Simulation summary

thallium barium beryllium fluoride (Tl2BaBe2F8) (R-3m, rhombohedral); r2SCAN meta-GGA; electronic band gap at the r2SCAN level without SOC 5.48 eV
Nb2SeSBr2 (Imm2, orthorhombic); r2SCAN meta-GGA; electronic band gap at the r2SCAN level without SOC 0.31 eV
barium hafnium chloride (BaHfCl6) (C2/c, monoclinic); r2SCAN meta-GGA; electronic band gap at the r2SCAN level without SOC 4.31 eV
ZnGaON (Pca2_1, orthorhombic); r2SCAN meta-GGA; electronic band gap at the r2SCAN level without SOC 1.72 eV
C20H20N4 (P-1, triclinic); r2SCAN meta-GGA; electronic band gap at the r2SCAN level without SOC 2.76 eV
KNa2AgCl4 (Cmcm); r2SCAN meta-GGA; electronic band gap at the r2SCAN level without SOC 3.76 eV
aluminum oxide (Al2O3) (C2/m, monoclinic); r2SCAN meta-GGA; electronic band gap at the r2SCAN level without SOC 5.52 eV; vs experiment: band gap = 7.4 eV (θ)
C20H15NO (P-1, triclinic); r2SCAN meta-GGA; electronic band gap at the r2SCAN level without SOC 2.25 eV
C7H11O15S2Sc3 (P-1, triclinic); r2SCAN meta-GGA; electronic band gap at the r2SCAN level without SOC 3.80 eV
BiSbO4 (P21/c); r2SCAN meta-GGA; electronic band gap at the r2SCAN level without SOC 2.35 eV
ordered CaSe0.5S0.5 (R-3m, rhombohedral); r2SCAN meta-GGA; electronic band gap at the r2SCAN level without SOC 2.55 eV
BaLaCuTe3 (P21/m); r2SCAN meta-GGA; electronic band gap at the r2SCAN level without SOC 0.74 eV
C20H19ClN2O (P1); r2SCAN meta-GGA; electronic band gap at the r2SCAN level without SOC 3.34 eV
Rb3LaSb2O8 (P-3m1); r2SCAN meta-GGA; electronic band gap at the r2SCAN level without SOC 3.55 eV
Sb2O3 (P212121); r2SCAN meta-GGA; electronic band gap at the r2SCAN level without SOC 2.95 eV; vs experiment: Sb2O3 (Fd-3m): optical gap = 4.0 eV (roughly, for indirect transitions, at an unstated temperature, by optical measurements)
C16H11N3 (P-1, triclinic); r2SCAN meta-GGA; electronic band gap at the r2SCAN level without SOC 3.18 eV
ordered TlI0.5Cl0.5 (R3m, rhombohedral); r2SCAN meta-GGA; electronic band gap at the r2SCAN level without SOC 2.39 eV
Zn2GaSbO6 (R3); r2SCAN meta-GGA; electronic band gap at the r2SCAN level without SOC 2.25 eV
Ac2NSBr (C2/m, monoclinic); r2SCAN meta-GGA; electronic band gap at the r2SCAN level without SOC 1.55 eV
calcium silver hafnium fluoride (CaAg2HfF8) (Pmmm, orthorhombic); r2SCAN meta-GGA; electronic band gap at the r2SCAN level without SOC 2.96 eV
C7H7BrN2S (P-1, triclinic); r2SCAN meta-GGA; electronic band gap at the r2SCAN level without SOC 3.53 eV
lithium niobium oxide (LiNbO3) (C2/m, monoclinic); r2SCAN meta-GGA; electronic band gap at the r2SCAN level without SOC 4.08 eV; vs experiment: LiNbO3 (R3c): optical gap = 3.8 eV (single crystal, onset of fundamental absorption, approximate)
strontium tin bromide (SrSn3Br8) (R-3m, rhombohedral); r2SCAN meta-GGA; electronic band gap at the r2SCAN level without SOC 2.47 eV
KNbSi2O7 (P4bm); r2SCAN meta-GGA; electronic band gap at the r2SCAN level without SOC 4.13 eV